{"formula": "In₂Te₃", "sg": "Immm", "case": "neutral Te vacancy (V_Te) (site 4 of 4), 30 atoms per supercell", "xc": "PBE", "mean outward shift of the defect site's first shell of neighbours [Å]": 0.058, "largest shift of a host atom [Å]": 0.179}
{"formula": "Bi2Te2Se", "sg": "R-3m", "case": "sheet, 2 layers", "xc": "r2SCAN", "mean electron mass [electron masses]": 0.10}
{"formula": "Zn₄TeSeO₂", "sg": "P-42m", "xc": "PBE", "bulk modulus [GPa]": 74}
{"formula": "Ca2NiH4", "sg": "Cmmm", "case": "Cd substituting for Ca, 1 in 8", "xc": "PBEsol", "lattice constant a [Å]": 6.851, "lattice constant b [Å]": 6.943, "lattice constant c [Å]": 6.953, "mean distance from the doped site to its 8 nearest neighbours [Å]": 2.641, "change in volume per atom [%]": -1.067}
{"formula": "ZrO2", "case": "(001) film, about 8 Å thick, with Sn for the outermost Zr", "xc": "PBE", "ionization potential [eV]": 6.05}
{"formula": "AuBi₂ (1 1 1) surface", "sg": "Fm-3m", "case": "d_slab = 16.4 Å", "xc": "r2SCAN+D4", "work function [eV]": 4.17}
{"formula": "Tl₃Cl₂I (11-20) surface", "sg": "P-6m2", "case": "d_slab = 9.2 Å", "xc": "PBE0@PBE", "electron affinity [eV]": 2.19}
{"formula": "MgCd₃Zn₄O₈", "sg": "Cm", "case": "Cu substitutional on Zn (Cu_Zn) (site 1 of 3), 12.5% Cu doping", "xc": "r2SCAN+D3(BJ)-ATM", "net spin moment of the cell [μB]": 1, "largest spin moment on one atom [μB]": 0.654}
{"formula": "θ-Al₂O₃ (1 1 0) surface", "sg": "C2/m", "case": "d_slab = 8.6 Å", "xc": "PBE", "surface energy [J/m²]": 1.79, "measured": "Al2O3 (phase not stated): mean surface energy = 0.905 J/m² (face)"}
{"formula": "rock-salt HfN", "sg": "Fm-3m", "case": "S substitutional on N (S_N), 1 of 16 replaced", "xc": "r2SCAN", "remark": "doubtful: it includes the strain energy of another functional's geometry", "substitution energy [eV]": 3.18}
{"formula": "Sc₂BC₂ (1 1 0) surface", "sg": "I4/mmm", "case": "d_slab = 9.4 Å", "xc": "LDA", "remark": "doubtful: it includes the strain energy of another functional's geometry", "surface energy [J/m²]": 1.47}
{"formula": "WMoS3Te", "sg": "P3m1", "case": "Sb substituting for Te, 1 in 4", "xc": "vdW-DF", "remark": "doubtful: it includes the strain energy of another functional's geometry", "substitution energy [eV]": 0.84}
{"formula": "HfZr2CN2", "sg": "P-3m1", "case": "neutral Hf-on-Zr antisite, 24-atom cell", "xc": "r2SCAN", "density of states within about 0.4 eV of the Fermi level [states/eV per atom]": 0.275}
{"formula": "HfSnO4", "sg": "P21/m", "xc": "PBE", "energy of formation [eV per atom]": -2.52}
{"formula": "ZrTe5", "sg": "Cmcm", "xc": "r2SCAN+D3(BJ)", "lattice constant a [Å]": 4.016, "lattice constant b [Å]": 14.74, "lattice constant c [Å]": 13.68, "density [g/cm³]": 5.981, "mean distance to the nearest neighbour [Å]": 2.885, "mean spacing of the layers [Å]": 7.373, "measured": "a = 3.96, b = 14.5, c = 13.78 Å (powder X-ray diffraction, on the paper's own axes), density = 6.079 g/cm³ (298 K, pycnometry)"}
{"formula": "Cs2SiF6", "sg": "Fm-3m", "xc": "HSE06", "calculated band gap [eV]": 9.45}
{"formula": "orthorhombic MnP", "sg": "Pnma", "case": "(001) surface, 8.8 Å film", "xc": "PBE", "net moment [μB per atom]": 0.89}
{"formula": "HfTiO₄", "sg": "P2₁2₁2", "xc": "PBEsol", "volume [Å³ per atom]": 11.2}
{"formula": "WRuN₂", "sg": "P3m1", "case": "neutral interstitial N (Nᵢ), 32-atom cell, chemical potentials of the pure elements", "xc": "r2SCAN", "defect formation energy [eV]": 5.14}
{"formula": "HfTaO₄ (1 0 1) surface", "sg": "P4/mmm", "case": "d_slab = 5.8 Å", "xc": "PBEsol", "work function [eV]": 3.12}
{"formula": "AlGaS₂Te", "sg": "Imm2", "case": "I substitutional on Te (I_Te) (next to 2 Ga), 1 of 6 replaced", "xc": "PBE", "net spin moment of the cell [μB]": 0.930, "largest spin moment on one atom [μB]": 0.180}
{"formula": "r-BN", "sg": "R3m", "case": "atomically thin sheet, 2 monolayers", "xc": "TPSS", "hole mass (harmonic mean over directions) [m_e]": 1.305}
{"formula": "AgInTe2", "sg": "I-42d", "case": "(110) surface, 6.8 Å film", "xc": "PBE", "surface energy [J/m²]": 0.23}
{"formula": "WMo2S6", "sg": "Cm", "case": "sheet, 1 layer", "xc": "LDA", "remark": "doubtful: it includes the strain energy of another functional's geometry", "energy of formation [eV per atom]": -1.03}